First-principles data

## CdCl2-type cobalt chloride in R-3m
rev-vdW-DF2 results
remark: in its own antiferromagnetic order
magnetic moment per atom: 0.00 Bohr magnetons per atom

## α-Sr3(PO4)2 in R-3m
vdW-DF2 results
incompressibility: 85 GPa
experiment: bulk modulus 89.5 GPa (powder, room-temperature synchrotron XRD in multianvil press to 20 GPa)

## B2 PdAl in Pm-3m
PBE0 results
lattice parameter along the a axis: 3.052 Å
experiment: a = 3.053 Å (B2, high-temperature phase, 560-700 C)

## filled skutterudite LaFe<sub>4</sub>Sb<sub>12</sub>
BEEF-vdW results
magnetic moment per atom: 0.06 Bohr magnetons per atom